Simulation summary

orthorhombic W3O8 (space group No. 65) ((001) plane strained biaxially by -0.75%) was studied in CHGNet 0.3.0 (machine-learned potential), where its volume per atom equals 12 Å3/atom. Within EAM (force field), orthorhombic TiW (space group No. 65) ((001) plane strained biaxially by +2%) is found to have a volume per atom of 17 Å3/atom. Within GGA-PBEsol, orthorhombic AgCuN (space group No. 64) is found to have a volume per atom of 13 Å3/atom. Within GGA-PBEsol, 2H-aluminum phosphide (+3% uniaxial deformation along [1-100]) is found to have a volume per atom of 21 Å3/atom. trigonal Ge11C (space group No. 156) ((0001) plane strained biaxially by -0.8%) was studied in r2SCAN meta-GGA, where its volume per atom equals 21 Å3/atom. Within GGA-PBEsol, In2TeS (space group R-3m) is found to have a volume per atom of 25 Å3/atom. Within MACE-MPA-0 (machine-learned potential), NiW2 (space group Fm-3m) is found to have a volume per atom of 16 Å3/atom. Within GGA-PBE, B1 indium nitride is found to have a volume per atom of 13 Å3/atom. Experiment gives InN (P63mc) a volume of 15.39 Å³/atom (diffraction). Within MACE-MPA-0+D3(BJ) (machine-learned potential), orthorhombic BaPbTi2O6 (space group No. 25) (remark: doubtful: it relaxed to a cell whose proportions differ from the given one's by over 8%) is found to have a volume per atom of 13 Å3/atom. Within rev-vdW-DF2, cubic TaMoW2 (space group No. 216) is found to have a volume per atom of 16 Å3/atom. trigonal Pb2Si4C3Ge3 (space group No. 156) was studied in r2SCAN meta-GGA, where its volume per atom equals 19 Å3/atom. Within MACE-MPA-0+D3(BJ) (machine-learned potential), rhombohedral ordered Hg0.5Zn0.5S (space group No. 160) is found to have a volume per atom of 23 Å3/atom. 3R-niobium disulfide was studied in GFN1-xTB (tight binding), where its volume per atom equals 16 Å3/atom. Within MACE-MPA-0 (machine-learned potential), Ag2PdPbO4 (space group I-4m2) (at 4.5 GPa) is found to have a volume per atom of 13 Å3/atom. trigonal GeSi5 (space group No. 156) was studied in r2SCAN meta-GGA, where its volume per atom equals 20 Å3/atom. Within RPBE, orthorhombic SnMoO4F2 (space group No. 47) is found to have a volume per atom of 16 Å3/atom. Within PBE+D3(BJ), TaHfSe4 (space group P2/m) is found to have a volume per atom of 22 Å3/atom. Within PET-OMat-S (machine-learned potential), trigonal RuCoNiSi6 (space group No. 156) (-0.75% uniaxial deformation along [0001]) is found to have a volume per atom of 14 Å3/atom. Within GGA-PBE, orthorhombic Pb3SnTi2O9 (space group No. 25) ((010) plane strained biaxially by +2.4%) is found to have a volume per atom of 15 Å3/atom. Within PET-MAD-S 1.6+D3(BJ) (machine-learned potential), SiSe2 (space group Ibam) (at 8 GPa) is found to have a volume per atom of 21 Å3/atom. Within GGA-PBE, hexagonal TaRuN2 (space group No. 174) (1.5 GPa) is found to have a volume per atom of 11 Å3/atom. Sr2OBr2 (space group Cmmm) was studied in r2SCAN meta-GGA, where its volume per atom equals 27 Å3/atom. Within PET-OMAD-S (machine-learned potential), rhombohedral ordered Sn0.25Si0.25Ge0.5 (space group No. 160) ((10-10) plane strained biaxially by -1%) is found to have a volume per atom of 24 Å3/atom. trigonal TiSn2SiO8 (space group No. 156) (1 GPa) was studied in GGA-PBEsol, where its volume per atom equals 24 Å3/atom.